Calculated properties

When hexagonal FeTe (P63/mmc) (-1% uniaxial strain along [0001]) is calculated with PBEsol, the average transverse strain is 0.284 %. We ran PBE on La2CoAlO6 (P4/mmm) and found that its magnetic moment is 0.11 μB per atom. When IrPdNi2Si4 (Pm) (+1% biaxial strain in the (010) plane) is calculated with PBEsol, the maximum first-shell bond length around nickel is 2.834 Å and the ε_zz (z normal to the (010) plane) is -1.528 %. We ran PBE on B3As2Sb (Imm2) and found that its volume is 15.4 A^3/atom. We ran PBEsol on Zn3SeTe2 (Imm2) and found that its density is 5.643 g cm⁻³, its average nearest-neighbor distance is 2.508 Å, its lattice parameter a is 4.198 Å, its unit-cell parameter b is 12.58 Å, its cell parameter along the c axis is 5.910 Å and its average of the 4 shortest interatomic distances from the Zn site is 2.568 Å. When 1T-nickel ditelluride (P-3m1) is calculated with r2SCAN+rVV10, the electronic density of states near the Fermi level (within about 0.2 eV) is 0.511 states/eV per atom and the Fermi-surface average of v_F is 5.845 10⁵ m/s. We ran PBE0@PBE on a sheet of SnGeHf2O6 (+0.5% biaxial strain in its plane) (remark: doubtful) and found that its CBM depth below vacuum is 1.88 eV. We ran MACE-MPA-0 (machine-learned potential) on Zr4PtSi3 (Pm) and found that its bulk modulus K is 137 GPa. We ran r2SCAN on vacancy-ordered double perovskite cesium platinum iodide (-1.2% biaxial strain in the (001) plane) and found that its calculated direct gap E_g,dir is 0.677 eV. In experiments on unstrained Cs2PtI6 (Fm-3m), the optical gap is 1.3 eV (powder, UV-vis-NIR with integrating sphere). When aluminum niobate (AlNbO4) (Pnc2) (-2.25% biaxial strain in the (100) plane, other dimensions held) is calculated with MACE-MPA-0 (machine-learned potential), the energy difference ΔE with respect to the unstrained lattice is 14.26 meV atom⁻¹ and the mean in-plane stress σ_∥ (positive = tensile) is -10.18 GPa. When Sr2TiSnO6 (P4/mmm) (at 3 GPa) is calculated with rigid-ion Morse (force field), the lowest Γ-point phonon frequency excluding acoustic modes (imaginary reported as negative) is -25.31 cm-1. We ran vdW-DF-cx on MoRhNi2 (P3m1) and found that its electronic density of states near the Fermi level (within about 0.2 eV) is 1.288 states/eV per atom and its Fermi-surface average of v_F is 2.640 10⁵ m/s. We ran PBEsol on Mg2ZnO3 (I4/mmm) (+0.8% biaxial strain in the (001) plane) and found that its lattice parameter a is 3.020 Å, its cell parameter along the c axis is 12.60 Å, its density is 4.682 g cm⁻³, its average nearest-neighbor distance is 2.094 Å, its shortest bond length from Mg to its first coordination sphere is 2.083 Å and its maximum first-shell bond length around magnesium is 2.136 Å. We ran SevenNet-0 (machine-learned potential) on In3PAs2 (Imm2) and found that its Voigt–Reuss–Hill shear modulus is 19.56 GPa, its VRH Young's modulus is 51.44 GPa, its Hill-averaged Poisson ratio is 0.315, its Vickers hardness (empirical model) is 2.954 GPa, its polycrystalline longitudinal sound velocity is 3.756 km s⁻¹ and its polycrystalline shear wave velocity is 1.953 km s⁻¹. When a two-dimensional structure of Zr2P2ClBr is calculated with PET-MAD-S 1.6 (machine-learned potential), the E_f is -1.30 eV atom⁻¹. When HfZrGe2O8 (I-4) (-0.75% biaxial strain in the (001) plane) is calculated with PBEsol, the average electron effective mass is 0.85 m₀. We ran Buckingham (force field) on rutile TiO2 (P42/mnm) (+1.2% uniaxial strain along [001]) and found that its energy difference ΔE with respect to the unstrained lattice is 1.641 meV atom⁻¹ and its uniaxial stress (tension positive) is 4.306 GPa. We ran GW (G0W0 from PBE) on Sn3SiO8 (R-3) (remark: doubtful: the k-points may have missed a band edge, or a crossing of bands) and found that its calculated VBM–CBM gap is 2.44 eV. When NiCuAl2 (P4/mmm) is calculated with r2SCAN, the electronic density of states near the Fermi level (within about 0.2 eV) is 0.215 states/eV per atom and the Fermi-surface average of v_F is 9.581 10⁵ m/s. We ran PBE on InAlPSb (P3m1) (-0.8% biaxial strain in the (10-10) plane) and found that its volume is 27.7 A^3/atom. When InAlAsSb (P3m1) is calculated with PW91, the E_f is -0.26 eV atom⁻¹. When LaYH6O6 (P-6) (-2.4% biaxial strain in the (0001) plane) is calculated with PBE, the average electron effective mass is 0.52 m₀. We ran PET-OMat-S (machine-learned potential) on RuNiAg2 (P4/mmm) and found that its Voigt–Reuss–Hill shear modulus is 39.86 GPa, its VRH Young's modulus is 108.7 GPa, its single-crystal elastic constant C11 is 211.7 GPa, its single-crystal elastic constant C12 is 85.19 GPa, its single-crystal elastic constant C13 is 108.1 GPa and its single-crystal elastic constant C33 is 168.0 GPa. We ran PET-OMat-S (machine-learned potential) on FeB-type manganese monoboride (Pnma) (at 3 GPa) and found that its volume is 8.3 A^3/atom. Experiment gives MnB (Pnma) at ambient pressure a volume of 8.59 Å³/atom (300 K, diffraction).